Crystal  Space group  experiment  Method  Mean atomic volume [Å³ per atom]
orthorhombic KH2AsO4  -  -  DFT-r2SCAN  13
ZnCuPd2  I-4m2  -  DFT-r2SCAN  14
TiMoP2  P-6m2  -  DFT-r2SCAN  15
Ti2CSb2  I4/mmm  -  r2SCAN+rVV10  22
InPd4NaSi  P4/mmm  -  DFT-PBEsol  16
BaK2O2  P-3m1  -  r2SCAN+rVV10  21
Be3Au2  I4/mmm  -  DFT-r2SCAN  12
ThReB  P-6m2  -  r2SCAN+rVV10  18
pyrite-type ZnSe2  Pa-3  -  r2SCAN+rVV10  21
ScPtP  P63mc  -  r2SCAN+rVV10  17
BaBiBr  I4/mmm  -  r2SCAN+rVV10  35
BiHg2Cs2Sb  Imm2  -  r2SCAN+rVV10  41
BiAuLi2  Fm-3m  BiAuLi2 (F-43m): volume 18.38 Å³/atom (diffraction)  DFT-r2SCAN  18
WAlBiO6  P3  -  r2SCAN+D4  12
AlCsGeS4  I222  -  DFT-PBEsol  30
Hg2CuS2I  Cmc2_1  -  DFT-r2SCAN  26